DFT results

At the r2SCAN+rVV10 level, TaCo5 (C2/m) shows a D(E) averaged from about 0.2 eV below to about 0.2 eV above EF of 0.810 states/eV per atom, a spin polarization near the Fermi level of -52.01 % and a largest local spin magnetic moment μ_spin of 1.762 μ_B.

At the optB88-vdW level, TaNb4MoC3 (Cm) shows a D(E) averaged from about 0.2 eV below to about 0.2 eV above EF of 0.404 states/eV per atom.

According to DFT-r2SCAN, Ga2NbZr3C2 (P-3m1) has a D(E) averaged from about 0.4 eV below to about 0.4 eV above EF of 0.337 states/eV per atom.

According to HISS, Zn2FeMn (I4/mmm) (at 3 GPa) has a mean atomic volume of 14.1 A^3/atom.

According to OFR2, AuAlTi2O6 (P4/mmm) (at 6 GPa) (remark: doubtful: the average over energy may be far from the value at the Fermi level itself, and can even change the other way) has a D(E) averaged from about 0.2 eV below to about 0.2 eV above EF of 0.211 states/eV per atom.

According to DFT-PBEsol, Fe3Ge5Se2Te6 (Cm) has a ⟨dNN⟩ (Fe site, 6-fold coordination) of 2.605 Å.

At the SCAN level, Hf4RuAlC2 (P-6m2) shows a computed bandgap energy of 0.00 eV.

At the DFT-HSE06 level, β-TaNO (P21/c) shows a lattice constant a of 4.966 Å, a unit-cell parameter b of 5.027 Å, a lattice parameter c of 5.170 Å, a mass per unit volume of 11.01 g cm⁻³, a nearest-neighbor distance averaged over all atoms of 2.022 Å and a β (conventional cell) of 99.72 degrees. In experiments on it, a = 4.967, b = 5.035, c = 5.183 Å (baddeleyite (monoclinic), 300 K, powder XRD, on the paper's own axes).

At the SevenNet-l3i5 (machine-learned potential) level, SnInMgSb (P4mm) shows a mean atomic volume of 26.1 A^3/atom.

According to DFT (LDA), AuScCa (P-62m) (remark: doubtful: it includes the strain energy of another functional's geometry) has an enthalpy of formation of -0.40 eV atom⁻¹.

According to DFT-PBEsol, WLi4Cs2O6 (P-3m1) has a mh* (harmonic average over directions) of 1.952 m₀.

According to SevenNet-0 (machine-learned potential), Cu6AgPt (P4/mmm) (remark: without LO-TO splitting) has a highest Γ-point phonon frequency of 209 cm⁻¹.